Simulation summary

Ga$_2$Pt$_3$Sr (P6/mmm, No. 191) by r²SCAN => average volume per atom 18.4 A^3/atom
Ga$_4$Au$_3$PdY$_2$ (C222, No. 21), lead substituting for gallium (site 2 of 3), on 1 of 12 sublattice sites by SCAN+rVV10 (remark: doubtful: it includes the strain energy of another functional's geometry) => substitutional energy 1.44 eV
Al$_4$Ru$_2$TaTi (P4mm, No. 99) by PET-OMat-S (machine-learned potential) => average volume per atom 15.9 A^3/atom
AlCuF$_6$ (R-3, No. 148), (11-20)-oriented surface, 9.7 Å thick film by r²SCAN => net magnetization 0.12 μB/atom
HfTa2SnSe8 (P2/m) by LDA (remark: doubtful: it includes the strain energy of another functional's geometry) => E$_f$ -0.78 eV per atom
perovskite VGdO$_3$, (001)-oriented surface, 5.3 Å thick film by GGA-PBEsol (remark: not the ground state) => electronic DOS in a window of about ±0.2 eV centered on the Fermi energy 0.949 states/eV per atom, DOS spin polarization near E$_F$ 10.43 %, maximum local spin moment 6.858 μB
Ga$_2$PBi (I-42d, No. 122), (110)-oriented surface, 4.2 Å thick film by SCAN => E$_{vac}$ − E$_{VBM}$ 5.06 eV
BiGaNi$_5$ (P4/mmm, No. 123), neutral antisite nickel on the gallium sublattice, 28 atoms per supercell by r²SCAN (remark: doubtful) => cell spin magnetic moment 4.327 μB
Ga$_2$ZnPd$_2$Y (P-3m1, No. 164), (11-20)-oriented surface, 8.5 Å thick film by HSE06 (remark: doubtful: it includes the strain energy of another functional's geometry) => surface energy γ 1.28 J/m2
PbHfO3 (R-3) by HSE06 (remark: doubtful: it relaxed to a cell whose proportions differ from the given one's by over 8%) => calculated band gap 4.13 eV; vs observed: PbHfO3 (perovskite, Pbam): band gap = 3.4 eV (optical measurement)
Pt$_4$Si (P4/nmm, No. 129), (100)-oriented surface, 3.9 Å thick film by r²SCAN => workfunction 5.21 eV
IrCsS2 (P63/mmc), neutral Cs vacancy (V_Cs), 32-atom cell by r²SCAN => calculated max. energy gap near E$_F$ 1.528 eV, calculated energy gap between occupied and unoccupied states 0.000 eV